Computed values

As1 Nb2 Se2 (P63/mmc)
functional: r²SCAN
G: 29 GPa
elastic modulus: 73 GPa

Ge1 Se4 Sr3 (I-43m), substitutional As impurity at the Se site (AsSe)
functional: r²SCAN+rVV10, against HSE06's band edges
acceptor transition level of the dopant relative to the valence-band maximum: 0.92 eV
depth of the defect's deepest level from the nearer band edge: 0.92 eV

La1 Mg2 N4 Ta1 (I-42m)
functional: an estimate of Ce³⁺'s light (PBEsol ΔSCF and a learned potential's force constants)
estimated Ce³⁺ Stokes shift: 0.18 eV
estimated PL linewidth of each Ce(III) doublet component at T = 300 K: 182 meV

Ba2ZnGa (P21/m), (10-1) surface
functional: RPBE
ΔE_N (RPBE): -0.75 eV

As2 Cd1 Sn1 (Cmmm)
functional: r²SCAN+rVV10
volume: 29.6 Å^3/atom

Au1 N4 Pd1 Re2 (Pmma), rich: N
functional: r²SCAN
surface formation energy of the most favourable termination of the easiest face at the N-rich extreme: 2.12 J/m^2
work function of the most stable termination of the lowest-energy surface in the N-rich limit: 5.34 eV

thortveitite-type Mn2P2O7 (C2/m)
functional: r²SCAN+U
max. atomic moment: 4.26 Bohr magnetons
saturation magnetization: 0.00 T
lowest energy among non-FM spin configurations, referenced to FM: -3 meV per magnetic atom

CsAgThTe3 (Cmcm)
functional: HSE06
computed E_g (direct): 1.96 eV
computed E_g (with SOC): 1.69 eV